DFT results

According to PBE, GaB2P3 (space group Cmc2_1) (+2.4% (100) biaxial strain, out-of-plane dimension fixed) has a nearest-neighbor distance averaged over all atoms of 2.066 Å, a shortest B nearest-neighbour distance of 2.008 Å and a longest B–neighbour distance in the first coordination sphere of 2.167 Å.
At the PET-OMat-S (machine-learned potential) level, AuIn2 (space group Fm-3m) shows a lowest zone-center optical phonon frequency (negative if imaginary) of 108.3 cm-1.
At the MS2 level, InGa3P4 (space group R3m) shows a m_h* (harmonic average over directions) of 0.279 m0.
Measurements on unstrained WSe2 (P63/mmc) find a volume of 20.26 Å³/atom (diffraction). At the PET-OMat-S+D3(BJ) (machine-learned potential) level, 2H-WSe2 ((0001) plane strained biaxially by -2%) shows a volume per atom of 19.4 Å^3/atom.
At the AM05 level, ordered Rb1.5K1.5AgO (space group P-4m2) shows a lowest zone-center optical phonon frequency (negative if imaginary) of 36.86 cm-1.
At the PBE level, Na6CTe (space group P-6m2) (on the lattice of Ag6CTe) shows a nearest-neighbor distance averaged over all atoms of 2.511 Å and a mean distance between the Na site and its first-shell neighbors of 2.846 Å.
At the PET-OMat-S (machine-learned potential) level, NiAg2Cu4 (space group I4mm) (at p = 16 GPa) shows a volume per atom of 12.1 Å^3/atom.
At the PBE level, Li4PbSe2I2 (space group P4/mmm) (under uniaxial strain of +3.6% in the [100] direction) shows a cell parameter along the c axis of 11.37 Å, a density ρ of 4.159 g/cm³, a nearest-neighbor distance averaged over all atoms of 2.710 Å, a shortest I nearest-neighbour distance of 3.063 Å, a longest I–neighbour distance in the first coordination sphere of 3.372 Å and a mean lateral strain ε_lat of -1.095 %.
At the PBE level, DyFePd (space group Pnma) shows a formation energy from the elements of -0.32 eV atom⁻¹.
According to PBEsol, a nanosheet of WSSe (at the lattice parameters of PtSSe) (remark: doubtful) has a work function Φ of 5.00 eV.
According to LDA, Ga2Al3Sb5 (space group Imm2) (-2.25% biaxial strain in the (100) plane, other dimensions held) has a m_h* (harmonic average over directions) of 0.141 m0.
According to PBE, NbMo (space group Cmmm) has a density of states N(E) averaged over approximately E_F ± 0.2 eV of 0.600 states/eV per atom and a ⟨v_F⟩ of 7.831 10⁵ m/s.